Calculated properties

Crystal, Symmetry, System, Functional, Theoretical smallest direct gap [eV], observed
c-silicon (0 0 1) surface, -, "9.6 Å slab, dangling bonds saturated with H", DFT-LDA, 1.155, "bulk Si (diamond, Fd-3m): smallest direct gap = 3.4 eV (approximate)"
rutile-type silica (1 1 0) surface, -, slab thickness = 14.8 Å, HSE06@PBE, 5.996, "bulk SiO2 (P42/mnm): optical gap = 8.75 eV (single crystal, 290 K, optical absorption threshold)"
ordered PbS₀.₅Se₀.₅ (112̄0) surface, #166, slab thickness = 4.3 Å, MS2, 1.971, "bulk PbS0.5Se0.5 (alloy, Fm-3m): band gap = 0.33 eV (300 K)"
ordered CdSe₀.₅Te₀.₅ (112̄0) surface, #160, slab thickness = 4.5 Å, GLLB-SC, 3.296, -
ordered Zn₀.₂₅Cd₀.₇₅Se, #121, "two-dimensional crystal, layer count 2", HSE06@PBE, 2.201, -
Zn₂GeP₂Cl₂, #5, "two-dimensional crystal, 1-layer slab", revPBE+D3(BJ), 1.172, -
HfSiC2, P3m1, "(11-20) surface, 5.0 Å film", HSE06@PBE, 1.351, -
zinc oxide (1 0 0) surface, #136, slab thickness = 5.5 Å, HSE06@PBE, 3.230, "bulk ZnO (wurtzite, P63mc): band gap = 3.37 eV (bulk)"
WMoO₄Br₄, #6, "two-dimensional crystal, 1-layer slab", HSE06@PBE, 2.295, -
pyrite-type ZnSe2, Pa-3, "(110) surface, 6.7 Å film", HSE06@PBE, 1.577, -
Al₃Ga₃As₄Sb₂ (0 1 0) surface, #8, slab thickness = 18.8 Å, HSE06@PBE, 1.326, -
GaAlAsSb (112̄0) surface, #160, slab thickness = 10.6 Å, r²SCAN, 1.100, -
SnSi₂Ge₃ (0 1 0) surface, #44, "18.4 Å slab, dangling bonds saturated with H", GGA-PBE, 0.539, -
AlBAs2, -, "(11-20) film, about 9 Å thick ({110} on the underlying cubic axes), with Sb for the outermost As", GGA-PBEsol, 0.766, -
hydrophilite (calcium chloride), -, -, GGA-PBEsol, 5.380, "band gap = 10.5 eV (single crystal, XPS and quantum yield)"
carbon (101̄1) surface, #148, "7.1 Å slab, dangling bonds saturated with H", GGA-PBEsol, 4.221, "bulk C (diamond, Fd-3m): smallest direct gap = 7.3 eV (298 K)"